DFT results

According to GGA-PBE, a sheet of SnS2 (+1.6% uniaxial strain along a shortest lattice vector, other dimensions held) has a mean distance to the nearest neighbour of 2.592 Å, a height between the outermost atoms of 2.939 Å, a shortest distance from S to its first shell of neighbours of 2.592 Å and a longest distance from S to its first shell of neighbours of 2.613 Å.

According to PET-OMat-S (machine-learned potential), CeRhCd₂In₃ in No. 115 (+3% (100) biaxial strain, out-of-plane dimension fixed) has an energy relative to the unstrained cell of 18.59 meV/atom and a mean in-plane stress, positive in tension of 3.733 GPa.

According to GGA-PBE, a sheet of PbNb2S6 has a work function of 5.90 eV.

At the MACE-MPA-0 (machine-learned potential) level, MgAl₃ in No. 65 (+1.5% biaxial strain parallel to (001)) shows a volume of 18.1 Å³/atom.

According to GGA-PBE, W2TiRuO8 in P2/m has a density of states within about 0.4 eV of the Fermi level of 0.452 states/eV per atom.

When CuScO2 (3-layer polytype, R-3m) is measured, the optical gap is 3.88 eV (powder, UV-vis absorption spectra). According to GGA-PBE, 2H-CuScO2 in P63/mmc has a calculated smallest direct gap of 2.392 eV.

According to MACE-MPA-0 (machine-learned potential), LaRu3Si2 in P6/mmm has a lowest optical phonon at the zone centre (negative if imaginary) of 63.08 cm⁻¹.

According to rev-vdW-DF2, HgZnSe₂ in No. 12 has a density of states within about 0.2 eV of the Fermi level of 0.463 states/eV per atom and an energy relative to the P-3m1 structure of 29.51 meV/atom.

At the r²SCAN level, Zr₄NbN₅ in No. 166 shows a density of 7.439 g/cm³, a mean distance to the nearest neighbour of 2.268 Å, a lattice constant a of 3.220 Å, a lattice constant c of 39.36 Å and a mean distance from the Nb site to its 6 nearest neighbours of 2.242 Å.

According to r²SCAN, Li₂ZrMoO₆ in No. 146 has a calculated band gap of 2.95 eV.

At the GGA-PBEsol level, Pb₂SnHf₃O₉ in No. 164 (remark: without LO-TO splitting) shows a highest zone-center phonon frequency of 841 cm-1.

According to SevenNet-l3i5 (machine-learned potential), Zn₆S₅Se in No. 156 (-2% biaxial strain parallel to (0001)) has an energy relative to the unstrained cell of 7.204 meV/atom and a mean in-plane stress, positive in tension of -2.842 GPa.

In experiments on V2O5 (layered V2O5 (PDF 41-1426), Pmmn) at ambient pressure, the highest zone-centre phonon is 996 cm⁻¹ (powder, operando Raman spectroscopy). According to PBE+U+D3(BJ)-ATM, alpha-V2O5 in Pmmn (at 2 GPa) (remark: without LO-TO splitting) has a highest zone-center phonon frequency of 1018 cm-1.

According to r²SCAN, LiLa₂FeO₆ in No. 148 (-1.2% biaxial strain parallel to (0001)) has a strain normal to the (0001) plane of 0.793 %.

At the r²SCAN level, WRe2 in Fmmm shows a density of states within about 0.2 eV of the Fermi level of 0.843 states/eV per atom.

According to GGA-PBE, HfTaC₂ in No. 123 (at a pressure of 20 GPa) has a volume of 11.1 Å³/atom.

According to GGA-PBE, SnGeO₄ in No. 31 (-2% biaxial strain parallel to (010)) has a volume of 11.0 Å³/atom.

According to LDA, Mg₆Zn₂Te₇Se in No. 44 (-0.75% biaxial strain parallel to (001)) has a mean electron effective mass of 0.25 m_e.

According to PET-MAD-S 1.6 (machine-learned potential), ZrMoO5 in I4mm has a volume of 19.3 Å³/atom.

According to GGA-PBEsol, Ti2CuAl in Pmmm has a formation energy of -0.24 eV/atom.

According to LDA, tungsten trioxide in No. 221 (-1.6% uniaxial deformation along [001]) (remark: doubtful; without LO-TO splitting) has a highest zone-center phonon frequency of 677 cm-1.

At the PW91 level, MnCoB₂ in No. 11 shows a density of states within about 0.2 eV of the Fermi level of 0.693 states/eV per atom, a spin polarisation near the Fermi level of -40.43 % and a largest spin moment on one atom of 1.463 μB.

At the GGA-PBE level, PbGe₂SiO₈ in No. 5 (-0.5% uniaxial deformation along [100]) (remark: doubtful) shows a hole mass (harmonic mean over directions) of 4.417 m_e.

According to MACE-MPA-0 (machine-learned potential), CaCdGe in P-62m has a volume of 23.4 Å³/atom.